DFT results

We ran MS2 on PtFe (No. 221) (remark: not the ground state) and found that its average DOS within approximately ±0.2 eV of the Fermi level is 0.930 states/eV per atom, its ⟨vF⟩ is 3.964 10⁵ m/s, its spin polarisation of the electronic states near the Fermi level is -71.89 % and its maximum site-projected spin moment is 3.048 Bohr magnetons. In the lab, PtFe (P4/mmm) shows an ordered moment of 2.8 μB (for Fe). We ran AM05 on Ru2AlO4 (Fd-3m) (on the lattice of Fe2AlO4) and found that its computed Eg is 0.00 eV. When Zn2STe (Cm) is calculated with HSE06@PBE, the computed Eg is 1.36 eV. Experiment gives ZnS0.5Te0.5 (alloy) a band gap of 2.36 eV. We ran DFT (PBEsol) on CdMgSe2 (No. 156) (remark: without LO-TO splitting) and found that its maximum zone-center phonon frequency (no LO-TO splitting) is 270 1/cm.